AlB<sub>2</sub>N<sub>3</sub> in Cm | mTASK | calculated band gap: 4.46 eV
La<sub>3</sub>As<sub>2</sub>Bi in P-3m1, fixed Y<sub>3</sub>As<sub>2</sub>Bi cell | PBEsol+U+SOC | calculated band gap: 0.00 eV
W<sub>6</sub>IrNi in Pm-3, fixed Nb<sub>6</sub>IrNi cell | HSE06 hybrid DFT | calculated band gap: 0.00 eV
1T-HfS2 in P-3m1, -4.5% uniaxial strain along [11-20] | SOGGA11-X | calculated band gap: 3.03 eV; vs measured: unstrained HfS2 (P-3m1): band gap 1.96 eV (indirect)
CaYC4 in Cmmm, +3% uniaxial strain along [001] | r2SCAN meta-GGA | calculated band gap: 0.00 eV
Ba<sub>4</sub>Ca<sub>2</sub>HfO<sub>8</sub> in I4/mmm | HSE06 hybrid DFT | calculated band gap: 4.04 eV
Ba<sub>2</sub>SiO<sub>4</sub> in Fddd, fixed Sr<sub>2</sub>SiO<sub>4</sub> cell | PBE0+SOC | calculated band gap: 6.81 eV
Ti2Te in I4/mmm | HSE06 hybrid DFT | calculated band gap: 0.00 eV
HfSe<sub>2</sub> in R-3m, at 2 GPa | rev-vdW-DF2 (remark: doubtful: two programs disagree under rev-vdW-DF2) | calculated band gap: 0.13 eV; vs measured: HfSe2 (1T) at ambient pressure: band gap 1.1 eV (indirect)
Hg2Mg2S3Se in Pmm2, on the lattice of Cd2Mg2S3Se | evGW0@r²SCAN | calculated band gap: 2.06 eV
Ti4V4C3N in I4mm | rSCAN | calculated band gap: 0.00 eV
CsCaBr<sub>2</sub>Cl in Cmmm | evGW0@r²SCAN | calculated band gap: 7.52 eV
inverse Heusler Fe<sub>2</sub>CoSi, +0.75% (001) biaxial strain | HISS | calculated band gap: 0.00 eV
YSc<sub>2</sub>Ga<sub>2</sub>N<sub>5</sub> in I4/mmm | RS-DDH | calculated band gap: 0.93 eV
SrRuO<sub>3</sub> in I4/mcm | AM05 | calculated band gap: 0.00 eV; vs measured: SrRuO3 (Pnma): band gap 0 eV (a metal, no gap)
Al3PAs2 in P3m1, +2.4% biaxial strain in the (0001) plane, other dimensions held | HSE06 hybrid DFT | calculated band gap: 2.12 eV
NaGaAs in C2/m, [001], [010] shear strain component = +1.12% | LDA (VWN) | calculated band gap: 0.00 eV
Ru<sub>5</sub>Pt<sub>3</sub> in Amm2 | HSEsol | calculated band gap: 0.00 eV
ZrIn<sub>2</sub>Ga in I4/mmm, at 1 GPa | DFT-LDA | calculated band gap: 0.00 eV
Mg<sub>2</sub>SeTe in I-42d, at 6 GPa | HSE06 hybrid DFT | calculated band gap: 3.56 eV
zircon-type ScVO<sub>4</sub> in I4<sub>1</sub>/amd | HSE06 hybrid DFT | calculated band gap: 4.10 eV; vs measured: optical gap 3.49 eV (77 K, lowest band of the luminescence excitation spectrum)
RhCuTe<sub>4</sub> in P2/m | MS-B86bl | calculated band gap: 0.00 eV
RbSnInBr<sub>4</sub>Cl<sub>2</sub> in C2 | r2SCAN meta-GGA | calculated band gap: 2.51 eV
MgPb2S3 in Immm | HSE06 hybrid DFT | calculated band gap: 1.16 eV
InGaBP<sub>3</sub> in P6<sub>3</sub>mc, -1% (0001) biaxial strain | DFT (PBEsol) | calculated band gap: 0.00 eV
Cr<sub>2</sub>AlB in P6<sub>3</sub>/mmc, +1.6% axial strain along [11-20] at fixed cross-section | HSE06 hybrid DFT | calculated band gap: 0.00 eV
MgZn3O4 in Cmmm | GLLB-SC | calculated band gap: 2.92 eV; vs measured: Mg0.25Zn0.75O (alloy, wurtzite, P63mc): band gap 3.8 eV (film, 300 K, optical absorption)
BaSe in R3m | HSE06 hybrid DFT | calculated band gap: 2.91 eV; vs measured: BaSe (Fm-3m): band gap 3.7 eV
Al<sub>5</sub>P<sub>2</sub>AsSb<sub>2</sub> in R3m | HISS+SOC | calculated band gap: 0.94 eV
Ag<sub>5</sub>H<sub>4</sub>F in R-3m | OFR2 | calculated band gap: 0.00 eV
CoPt<sub>2</sub>Ni<sub>2</sub> in I4mm | PBEsol+DMFT | calculated band gap: 0.00 eV
ordered K₀.₅Rb₁.₅PdH₂ in Amm2, #38, [010] axis strained uniaxially by -0.8% | DD-RSH-CAM | calculated band gap: 2.30 eV